Computed values

formula  space group  method  result  expt.
defect chalcopyrite ZnGa2Se4  -  AM05  cell parameter a 5.548 Å; unit cell dimension c 10.917 Å  a = 5.496, c = 10.99 Å (thiogallate)
Rb4Ge(P2S6)2  C2/c  BLYP  enthalpy of formation -0.69 eV per atom  -
rock salt TmAs  Fm-3m  B3LYP  enthalpy of formation -1.72 eV per atom  formation enthalpy -72.8 kcal/mol (NaCl structure)
BiTeCl  P63mc  optB88-vdW  cell parameter a 4.294 Å; unit cell dimension c 12.610 Å  a = 4.245, c = 12.399 Å (hexagonal layered low-pressure phase, single crystal, single-crystal XRD)
RbAg2SbS4  P3221  GGA-PBEsol  cell parameter a 6.592 Å; unit cell dimension c 16.530 Å  a = 6.63, c = 16.7 Å (diffraction)
scheelite-type BaMoO4  I41/a  GGA-PBEsol  mean atomic volume 16.4 Å3/atom  volume 16.67 Å³/atom (298 K, diffraction)
famatinite-type Cu3SbSe4  -  DFT-LDA  isotropic shear modulus 23.2 GPa; aggregate Young's modulus 63.3 GPa; ν (polycrystalline) 0.362; elastic stiffness c11 97.5 GPa; elastic stiffness c12 67.3 GPa; elastic stiffness c13 66.6 GPa  shear modulus 19 GPa (298 K), Young's modulus 53 GPa (298 K), Poisson's ratio 0.3 (polycrystal, 96.6% dense, 295 K, from measured sound velocities)
NH6AsO4  I-42d  revPBE  mean atomic volume 10.6 Å3/atom  volume 9.53 Å³/atom (diffraction)